DFT results

Rb1 Sb1 Te2 in R-3m, No. 166 | DFT (PBEsol) | elastic modulus C33: 47.77 GPa | elastic modulus C44: 18.94 GPa | Poisson's ratio νH in the Hill approximation: 0.265 | longitudinal acoustic velocity (polycrystalline average): 3.060 km/s | polycrystalline transverse sound velocity: 1.731 km/s | Debye temperature (elastic): 173.1 K
Cu1 La2 Si2 Zn1 in Amm2, No. 38 | DFT (PBEsol) | N(E) within ~0.4 eV of EF: 0.682 states/eV per atom
Hf1 Nb1 P2 in R3m, No. 160 | MACE-MPA-0 (machine-learned potential) | volume: 16.7 A^3/atom
γ-H2CdO2, under biaxial strain of +3% in the (001) plane, other dimensions fixed | revPBE0 | theoretical minimum vertical band gap: 4.354 eV
orthorhombic RuB2, ε_biax = -0.5% in the (100) plane | HSE06 hybrid DFT | N(E) within ~0.2 eV of EF: 0.121 states/eV per atom | E_strained − E_unstrained: 0.971 meV atom⁻¹ | half-trace of the in-plane stress tensor (compression negative): -3.507 GPa
CuAgHgGeS4 in I-4 | PBEsol+D3(BJ) | volume: 20.4 A^3/atom
C3 Nb4 in R3m, No. 160 | PET-OMat-S (machine-learned potential) | volume: 12.7 A^3/atom
F6 In2 Pd1 in Fm-3m, No. 225 | HSE06 hybrid DFT | theoretical band gap: 1.71 eV
Al2 Co1 Ni3 in P2/m, No. 10 | vdW-DF (remark: doubtful: it includes the strain energy of another functional's geometry) | formation enthalpy: -0.37 eV/atom
In3 Ru1 in P42/mnm, No. 136 | HISS | theoretical band gap: 0.57 eV
Ba2Li2CoO2Se2 in I4/mmm | PET-OMat-S (machine-learned potential) (remark: doubtful: it relaxed to a cell whose proportions differ from the given one's by over 8%) | incompressibility: 57 GPa
Br1 F1 Rb1 in I4/mmm, No. 139 | PET-MAD-S 1.6 (machine-learned potential) (remark: without LO-TO splitting) | highest phonon wavenumber at q = 0 (without LO–TO splitting): 301 cm-1
Al2 Li1 Pt1 in Fm-3m, No. 225 | HSE06 hybrid DFT | volume: 13.8 A^3/atom [measured: volume 13.44 Å³/atom (diffraction)]
As1 P2 Se1 Y4 in P2/m, No. 10, ε_biax = +1.5% in the (001) plane | PET-OMat-S (machine-learned potential) | softest optical mode frequency at q = 0 (negative if unstable): 97.17 cm-1
F8 Mg1 Y2 in C2/m, No. 12, +3% strain applied along the [010] axis | revPBE0 | theoretical band gap: 10.44 eV
V6RhGa in Pm-3 | DFT (PBEsol) | incompressibility: 211 GPa
Ag1 Ca1 Ga3 in I-4m2, No. 119 | r2SCAN meta-GGA | formation enthalpy: -0.40 eV/atom
Au1 K1 S1 Se1 in Pmc21, No. 26 | DFT (PBEsol) | reciprocal of the direction-averaged inverse hole effective mass: 1.712 m₀ | Hill shear modulus: 11.82 GPa | VRH-averaged elastic modulus E: 30.67 GPa | highest Γ-point phonon frequency of the simulation cell: 313.1 cm-1 | enthalpy of mixing ΔH_mix from the P4/mbm end members KAuSe2 and KAuS2: 2.978 meV atom⁻¹ | Poisson's ratio νH in the Hill approximation: 0.297
HfTi2CN in Imm2 | PET-OMat-S (machine-learned potential) | highest Γ-point phonon frequency of the simulation cell: 643.0 cm-1 | enthalpy of mixing ΔH_mix from the Immm end members HfTi2N2 and HfTi2C2: -26.56 meV atom⁻¹
Hf1 Li1 Ni1 in I4mm, No. 107 | HSE06 hybrid DFT | theoretical band gap: 0.00 eV
Mg2Zn2SSe3 in P3m1, -2% uniaxial strain along [11-20] | B1WC | theoretical minimum vertical band gap: 2.515 eV
Pt1 Rh2 V1 in P4/mmm, No. 123 | r2SCAN meta-GGA | phonon-limited basal-plane resistivity at 300 K: 18.79 micro-ohm cm | phonon resistivity ρph parallel to c at T = 300 K: 20.25 micro-ohm cm | λep: 0.434 | electronic MFP λe (T = 300 K): 5.407 nm
Hf1 Ni1 Zr2 in P4/mmm, No. 123, in the unit cell of HfZr2Pd | r2SCAN meta-GGA (remark: without LO-TO splitting) | highest phonon wavenumber at q = 0 (without LO–TO splitting): 171 cm-1
Ge1 Li2 Mg1 S1 Se3 in P1, No. 1 | PET-OMAD-S (machine-learned potential) | formation enthalpy: -0.93 eV/atom
Pt1 Se6 Ti1 Zr1 in P3m1, No. 156 | DFT-LDA | theoretical band gap: 0.00 eV
Al1 V5 in Cmmm, No. 65, 20 GPa | DFT (PBEsol) | softest optical mode frequency at q = 0 (negative if unstable): 163.5 cm-1
zinc-blende SiC, ε_biax = +1.5% in the (110) plane | DFT (PBEsol) | E_strained − E_unstrained: 7.948 meV atom⁻¹ | half-trace of the in-plane stress tensor (compression negative): 8.024 GPa
Cl5 Cu1 F1 Li1 Sr1 in P1, No. 1 | TM (remark: doubtful: it includes the strain energy of another functional's geometry) | formation enthalpy: -1.67 eV/atom
ZrMo3Ga2C2 in P3m1 | SevenNet-l3i5 (machine-learned potential) (remark: without LO-TO splitting) | highest phonon wavenumber at q = 0 (without LO–TO splitting): 548 cm-1
Al2 As2 In1 N1 in Cm, No. 8, 8 GPa | r2SCAN+SOC | N(E) within ~0.2 eV of EF: 0.046 states/eV per atom
Sb3 Sc4 Se1 in Pm-3m, No. 221 | optB86b-vdW | volume: 23.9 A^3/atom
Li2AuCu3 in P4/mmm, on the lattice of Pd2AuCu3 | MACE-MPA-0 (machine-learned potential) | softest optical mode frequency at q = 0 (negative if unstable): 69.94 cm-1